Simulation summary

Formula, Symmetry, Case, Theory, Remark, Result, experimental value
CuS (copper monosulfide), P3m1, -, LDA, -, calculated band gap 0.0 eV, -
SrCuAsF, P4/nmm, -, GGA-PBEsol, -, elastic constant C33 76.43 GPa; elastic constant C44 40.25 GPa; Poisson's ratio (Hill average) 0.296; longitudinal speed of sound in a polycrystal 4.358 km/s; transverse speed of sound in a polycrystal 2.347 km/s; elastic Debye temperature 299.7 K, -
Ba₂VO₄, I4/mmm, -, r²SCAN, -, shear modulus (Hill average) 50.56 GPa; Young's modulus (Hill average) 129.4 GPa; elastic constant C11 182.4 GPa; elastic constant C12 54.86 GPa; elastic constant C13 60.22 GPa; elastic constant C33 166.6 GPa, -
Ba₄Al, I4/m, -, GGA-PBEsol, -, density of states within about 0.2 eV of the Fermi level 0.976 states/eV per atom; shear modulus (Hill average) 8.30 GPa; Young's modulus (Hill average) 20.19 GPa; elastic constant C11 17.08 GPa; elastic constant C12 8.14 GPa; elastic constant C13 7.15 GPa, -
YZnSn₂, P4/nmm, "under uniaxial strain of +3.6% in the [100] direction, other dimensions fixed", r²SCAN, -, calculated band gap 0.0 eV, -
WVS4, Cm, -, r2SCAN+D3(BJ), -, formation energy -1.0 eV/atom, -
Lu3In5, Cmmm, -, BEEF-vdW, -, volume 25 Å³/atom, -
HfIrCu, Cmcm, -, r2SCAN+rVV10, -, density of states within about 0.2 eV of the Fermi level 0.560 states/eV per atom, -
Ir7RhNi2, P3m1, +3% uniaxial strain along [0001], HSE06, -, "energy relative to the unstrained cell 14.75 meV/atom; uniaxial stress, positive in tension 11.95 GPa", -
RbInAsH, P6₃mc, -, r²SCAN, -, bulk modulus 30 GPa, -
α-iron(III) oxide, R-3c, under 5 GPa, rigid-ion Morse (force field), -, volume 9 Å³/atom, Fe2O3 (R-3c) at ambient pressure: volume = 10.06 Å³/atom (diffraction)
Pb₃CdTe₄, R-3m, (0001)-plane biaxial strain: +1.2%, PET-MAD-S 1.6 (machine-learned potential), -, "energy relative to the unstrained cell 1.663 meV/atom; mean in-plane stress, positive in tension 0.661 GPa", -
TeSe, Fm-3m, -, PET-OMAD-S (machine-learned potential), -, formation energy 0.0 eV/atom, -
ErNiO2, R-3m, -, MACE-MPA-0 (machine-learned potential), not the ground state, bulk modulus 107 GPa, -
GaBr₂I, C2/m, under 4 GPa, HLE16, doubtful, hole mass (harmonic mean over directions) 3.045 m_e, -
Au₄Pt₃, Imm2, -, PET-OMat-S (machine-learned potential), -, bulk modulus 175 GPa, -
AlNbO₄ (aluminium niobate), P2/c, -, TASK, -, electron effective mass 1.65 m_e, -
NbV₂S₅Se, P3m1, -, rev-vdW-DF2, -, volume 18 Å³/atom, -
UGeSe, I4/mmm, +0.5% [001] uniaxial strain, GGA-PBEsol, -, lattice constant a 3.903 Å; lattice constant c 16.13 Å; density 10.53 g/cm³; mean distance to the nearest neighbour 2.818 Å; shortest distance from Se to its first shell of neighbours 2.847 Å; longest distance from Se to its first shell of neighbours 2.920 Å, "unstrained UGeSe (UGeTe type, I4/mmm): a = 3.933, c = 16.966 Å (X-ray powder diffraction); unstrained UGeSe (phase not stated): density = 9.86 g/cm³ (tetragonal, calculated from lattice parameters)"
VMo₂S₄, C2/m, -, PET-OMat-S (machine-learned potential), -, volume 16 Å³/atom, volume = 16.03 Å³/atom (diffraction)
stannite copper manganese tin sulfide, I-42m, -, WC, doubtful: it includes the strain energy of another functional's geometry, formation energy -0.4 eV/atom, -
Pb3Te2Br2, C2/m, -, GGA-PBEsol, -, volume 36 Å³/atom, -
H₅NCl₂, Imm2, "[010], [001] shear strain component = +3.6%", HSE06+D3, -, calculated smallest direct gap 6.833 eV; energy relative to the unstrained cell 0.138 meV/atom; shear stress 0.087 GPa, -
Ba₂LaTaO₆, P2₁/c, (010)-plane biaxial strain: +2.4%, PET-MAD-S 1.6 (machine-learned potential), -, volume 17 Å³/atom, -
CsK2MnO4, I-42m, -, GGA-PBEsol, -, largest spin moment on one atom 1.398 μB, -
TiVMo₂O₆, R3, -2% [0001] uniaxial strain, r²SCAN, -, mean transverse strain 0.995 %, -
Hf₃S₂Se₂Te₂, P3m1, -, HSEsol, -, calculated band gap 0.0 eV, -
Au₂CoGeS₄, Pmn2₁, NM calculation, GGA-PBEsol, -, volume 19 Å³/atom, -
V₄ZnC₂As, P-6m2, +1.5% [11-20] uniaxial strain, GGA-PBEsol, -, "density of states within about 0.2 eV of the Fermi level 0.531 states/eV per atom; energy relative to the unstrained cell 2.296 meV/atom; uniaxial stress, positive in tension 4.168 GPa", -
Ti₆MoFe, I4/mmm, +2.25% [001] uniaxial strain, EAM (force field), -, "energy relative to the unstrained cell 0.634 meV/atom; uniaxial stress, positive in tension 0.488 GPa", -
TiPtSi₂, Pmmm, -2% [010] uniaxial strain, r²SCAN, -, lattice constant a 3.542 Å; lattice constant b 3.726 Å; lattice constant c 4.292 Å; density 8.768 g/cm³; mean distance to the nearest neighbour 2.571 Å; shortest distance from Ti to its first shell of neighbours 2.571 Å, -
CoRhAl5, R3m, -, PET-OMat-S (machine-learned potential), -, bulk modulus 111 GPa, -